Calculated properties

- SrNi2Cu3 (P6/mmm): DFT (r2SCAN) mass density 7.380 g/cm3, mean NN distance 2.543 Å, lattice parameter a 5.105 Å, c 3.945 Å, average Cu-site bond length (8 nearest neighbors) 2.507 Å
- In4 Ni1 Pd1 (P4/mmm, no. 123): DFT (r2SCAN) ΔHf -0.33 eV/atom
- Ga2AlBAs4 (P-42m): DFT (r2SCAN) calculated minimum direct band gap 1.287 eV
- CsLiZnSe2 (I-4m2): DFT (r2SCAN) average electron effective mass 0.23 m₀
- SrInBi (P3m1): DFT (r2SCAN) (remark: doubtful: the gap is so narrow that the bands may be inverted) average electron effective mass 0.22 m₀
- Cd1 O3 Sn1 (Cmcm, no. 63), on the lattice of SrSnO3: HISS lowest optical phonon frequency at Γ (imaginary shown as negative) -36.75 cm-1
- O7 Sr2 Ta2 (Cmcm, no. 63), +2.25% shear strain between [100] and [001]: evGW0@r²SCAN calculated minimum direct band gap 5.020 eV; vs measured: unstrained O7 Sr2 Ta2 (Cmcm): band gap = 4.6 eV
- Heusler MgNi2In: DFT (PBEsol) mean free path of electrons at 300 K 15.46 nm
- Al1 In3 N5 Sc1 (R3m, no. 160): hybrid DFT (HSE06) (remark: without LO-TO splitting) top zone-centre optical mode 755 cm-1
- Ge2 Ir1 Sr1 (R-3m, no. 166): DFT (LDA) (remark: doubtful: it includes the strain energy of another functional's geometry) ΔHf -0.57 eV/atom
- Cd1 Hg3 O4 (Pm, no. 6), +1% biaxial strain in the (010) plane: rVV10 cell volume per atom 16.3 Å3/atom
- Bi2 S3 Sb1 Sc6 (C2/m, no. 12), -0.8% uniaxial strain along [010]: r²SCAN+D3(BJ)-ATM+SOC calculated bandgap 0.00 eV
- CsK2YNb2O8 (P-3m1): SevenNet-l3i5 (machine-learned potential) cell volume per atom 19.4 Å3/atom
- Sn3VS7Te (P3m1): rVV10+SOC net spin moment 0.10 μ_B/atom
- Fe2 Hf1 Mn2 Si4 Zr1 (C222, no. 21), +3.6% shear strain between [010] and [001]: SevenNet-0 (machine-learned potential) (remark: doubtful: it relaxed to a cell whose proportions differ from the given one's by over 8%) strain energy per atom 3.412 meV/atom, shearing stress (τ) 2.184 GPa
- WO3 (P-421m): rVV10 (remark: doubtful: the cells may differ in a second way, such as a distortion that only some of them made, so their differences needn't come from the stated change) calculated minimum direct band gap 1.183 eV; vs measured: WO3 (P21/c): smallest direct gap = 3.5 eV (direct optical gap, photoelectrochemical)
- Cd1 Mg1 Se3 Zn1 (P2_1, no. 4): DFT (LDA) (remark: doubtful: it includes the strain energy of another functional's geometry) ΔHf -0.80 eV/atom
- Ba1 Ca2 O2 Sr1 Te2 (P3m1, no. 156), +1.2% biaxial strain in the (0001) plane: DFT (r2SCAN) relative change in the (0001) interplanar spacing -1.203 %
- Nb1 Rh2 (Cmcm, no. 63), on the lattice of WRh2: r²SCAN+rVV10 density of states within about 0.2 eV of the Fermi energy 0.853 states/eV per atom
- Al1 La1 Mg1 Mn2 (I-4m2, no. 119): PET-OMat-S (machine-learned potential) (remark: doubtful: it relaxed to a cell whose proportions differ from the given one's by over 8%) c44 35.67 GPa, VRH Poisson's ratio 0.288, polycrystalline longitudinal sound velocity 4.343 km s⁻¹, transverse sound velocity vt of the polycrystalline aggregate 2.370 km s⁻¹, elastic Debye temperature θD 285.6 K
- Ga1 Hf2 Li1 (Fm-3m, no. 225), on the lattice of Hf2CuGa: vdW-DF3-opt2 density of states within about 0.2 eV of the Fermi energy 0.465 states/eV per atom, Fermi-surface average of vF 3.451 10⁵ m/s
- Al2 Co2 Ti1 (I4/mmm, no. 139), at 6 GPa: PBEsol+SOC density of states within about 0.2 eV of the Fermi energy 0.865 states/eV per atom, max. atomic spin moment ms 1.237 μ_B, highest atom-resolved orbital moment mL in absolute value 0.042 μ_B
- Na2 Rb1 Se4 Ta1 (I-42m, no. 121), at 2 GPa: hybrid DFT (HSE06) calculated bandgap 2.87 eV
- Mg4 Te5 Zn1 (R3m, no. 160): PET-MAD-S 1.6 (machine-learned potential) polycrystalline shear modulus in the Voigt-Reuss-Hill approximation 14.21 GPa, aggregate Young's modulus Y (VRH) 37.75 GPa, c11 59.64 GPa, c12 26.56 GPa, c13 22.84 GPa, c33 66.20 GPa
- Sn3Si2 (Imm2): DFT (LDA) cell volume per atom 28.0 Å3/atom
- PdNi2Sn4 (R-3m), at 16 GPa: DFT (r2SCAN) (remark: without LO-TO splitting) top zone-centre optical mode 270 cm-1
- Ir1 Mn1 Rh1 Ta1 (Pmmm, no. 47): WC net spin moment 0.49 μ_B/atom
- Cs1 Na2 Rb1 S2 (P4mm, no. 99): PET-MAD-S 1.6 (machine-learned potential) ΔHf -1.31 eV/atom
- Al2 As2 Ga2 P1 Sb1 (P2, no. 3): hybrid DFT (HSE06) calculated bandgap 1.14 eV
- C1 Ge3 Pb1 Si3 (Pmm2, no. 25), +3.6% biaxial strain in the (100) plane: vdW-DF3-opt2 density of states within about 0.2 eV of the Fermi energy 0.056 states/eV per atom, strain energy per atom 26.36 meV/atom, average in-plane stress (tensile positive) 5.292 GPa
- Co3 Ru3 Ta1 W1 (P4mm, no. 99): hybrid DFT (HSE06) calculated bandgap 0.00 eV
- Cs3RbS2 (P-4m2): DFT (LDA) cell volume per atom 39.5 Å3/atom